First-principles data

Hf<sub>2</sub>NiP (P2<sub>1</sub>/m, No. 11) was studied in r²SCAN, where its lattice constant a equals 5.157 Å, its lattice constant b equals 3.572 Å, its lattice constant c equals 7.407 Å, its density equals 11.53 g/cm³, its mean distance to the nearest neighbour equals 2.473 Å and its mean distance from P to its 2 nearest neighbours equals 2.286 Å.

Cl substituting for S (site 5 of 8) in CdHg2Zn5S8 (P3m1) (1 in 24) was studied in r²SCAN, where its lattice constant a equals 3.928 Å, its lattice constant c equals 26.42 Å, its mean distance from the doped site to its 4 nearest neighbours equals 2.658 Å and its change in volume per atom equals 1.339 %.

BaSr<sub>2</sub>AlO (Pmmm, No. 47) was studied in r²SCAN, where its lattice constant a equals 5.165 Å, its lattice constant b equals 5.166 Å and its lattice constant c equals 5.482 Å.

Within r²SCAN, a two-dimensional crystal of hafnium disulphide is found to have a lattice constant a of 3.649 Å and a height between the outermost atoms of 2.863 Å.

Substitutional chlorine on the sulfur site (Cl<sub>S</sub>) (site 1 of 3) in HfSnS<sub>3</sub>Te (P3m1, No. 156) (1 out of 12) was studied in r2SCAN+D3(BJ), where its lattice constant a equals 3.736 Å, its lattice constant c equals 12.47 Å, its mean distance from the doped site to its 3 nearest neighbours equals 2.706 Å and its change in volume per atom equals 0.333 %.

Y<sub>2</sub>Cu<sub>4</sub>AlGe<sub>3</sub> (C222, No. 21) was studied in r²SCAN, where its lattice constant a equals 5.674 Å, its lattice constant b equals 5.681 Å and its lattice constant c equals 10.31 Å.

Within GGA-PBEsol, substitutional nickel on the rhodium site (Ni<sub>Rh</sub>) in Fe<sub>5</sub>RhPt<sub>2</sub> (I4/mmm, No. 139) (1 out of 4) is found to have a lattice constant a of 5.242 Å, a lattice constant c of 7.337 Å, a mean distance from the doped site to its 12 nearest neighbours of 2.577 Å and a change in volume per atom of -0.820 %.

Cd2Hg2SSe3 (Pm) was studied in r²SCAN, where its lattice constant a equals 7.034 Å, its lattice constant b equals 4.309 Å and its lattice constant c equals 7.468 Å.

Within r²SCAN, Nb<sub>6</sub>FeSn<sub>2</sub> (P31m, No. 157) is found to have a lattice constant a of 7.448 Å and a lattice constant c of 3.408 Å.

Substitutional germanium on the nickel site (Ge<sub>Ni</sub>) (site 3 of 3) in Ba<sub>6</sub>Ni<sub>5</sub>O<sub>15</sub> (R32, No. 155) (1 out of 5) was studied in r²SCAN, where its lattice constant a equals 9.973 Å, its lattice constant c equals 12.80 Å, its mean distance from the doped site to its 6 nearest neighbours equals 1.894 Å and its change in volume per atom equals 1.428 %.

Within r²SCAN, substitutional bromine on the selenium site (Br<sub>Se</sub>) in ordered Cd<sub>0.5</sub>Hg<sub>0.5</sub>Se (I-42d, No. 122) (1 out of 16) is found to have a lattice constant a of 6.200 Å, a lattice constant c of 12.40 Å, a mean distance from the doped site to its 4 nearest neighbours of 2.991 Å and a change in volume per atom of 2.054 %.

Within r²SCAN, BaSr<sub>2</sub>Ga<sub>2</sub>Al<sub>3</sub> (P6<sub>3</sub>/mmc, No. 194) is found to have a lattice constant a of 5.797 Å and a lattice constant c of 14.40 Å.

Cs<sub>2</sub>InCrBr<sub>6</sub> (Fm-3m, No. 225) was studied in HSE (remark: not the ground state), where its lattice constant a equals 11.30 Å.

P substituting for O in zircon-type LuVO4 (I41/amd) (4.17% P) was studied in HSE, where its lattice constant a equals 7.128 Å, its lattice constant c equals 6.262 Å, its mean distance from the doped site to its nearest neighbour equals 2.105 Å and its change in volume per atom equals 3.494 %.

AlIn<sub>17</sub>As<sub>18</sub> (R3m, No. 160) was studied in HSE, where its lattice constant a equals 12.88 Å and its lattice constant c equals 21.14 Å.

Within r²SCAN, FeB-type lanthanum monosilicide (Pnma, No. 62) is found to have a lattice constant a of 8.491 Å, a lattice constant b of 4.010 Å, a lattice constant c of 6.069 Å, a density of 5.368 g/cm³, a mean distance to the nearest neighbour of 2.835 Å and a shortest distance between two atoms of 2.513 Å. As measured, LaSi (Pnma) has a = 8.392, b = 3.999, c = 6.062 Å (X-ray diffraction, on the paper's own axes) and a density of 5.386 g/cm³ (orthorhombic, X-ray density).

Within r²SCAN, substitutional aluminum on the arsenic site (Al<sub>As</sub>) in PtPd<sub>5</sub>As (P4/mmm, No. 123) (1 out of 4) is found to have a lattice constant a of 3.953 Å, a lattice constant c of 6.984 Å, a mean distance from the doped site to its 8 nearest neighbours of 2.477 Å and a change in volume per atom of -0.353 %.

Cu substituting for Zn in Ba2ZnSi3 (Fmmm) (1 in 4) was studied in r²SCAN, where its lattice constant a equals 8.345 Å, its lattice constant b equals 10.23 Å, its lattice constant c equals 14.46 Å, its mean distance from the doped site to its 3 nearest neighbours equals 2.366 Å and its change in volume per atom equals -0.535 %.

Mo<sub>3</sub>VTe<sub>8</sub> (Pmm2, No. 25) was studied in rVV10, where its lattice constant a equals 3.608 Å, its lattice constant b equals 14.01 Å and its lattice constant c equals 6.275 Å.

Mg<sub>2</sub>TiIn<sub>3</sub>S<sub>8</sub> (R-3m, No. 166) was studied in r²SCAN, where its lattice constant a equals 7.610 Å and its lattice constant c equals 18.37 Å.

Pd<sub>5</sub>Ag<sub>2</sub> (C2/c, No. 15) was studied in r²SCAN, where its lattice constant a equals 12.43 Å, its lattice constant b equals 4.870 Å, its lattice constant c equals 7.216 Å, its density equals 11.38 g/cm³, its mean distance to the nearest neighbour equals 2.767 Å and its β of the conventional cell equals 92.39 °.

Substitutional silicon on the aluminum site (Si<sub>Al</sub>) in LaGaAl (P6<sub>3</sub>/mmc, No. 194) (1 out of 8) was studied in r²SCAN, where its lattice constant a equals 4.330 Å, its lattice constant c equals 9.020 Å, its mean distance from the doped site to its 3 nearest neighbours equals 2.493 Å and its change in volume per atom equals -1.235 %.

GaPSe<sub>4</sub> (P-42c, No. 112) was studied in r2SCAN+D3(BJ), where its lattice constant a equals 6.100 Å and its lattice constant c equals 8.889 Å.

Within r²SCAN, Ba<sub>2</sub>CaYTe<sub>4</sub> (P2/m, No. 10) is found to have a lattice constant a of 8.063 Å, a lattice constant b of 4.642 Å and a lattice constant c of 8.235 Å.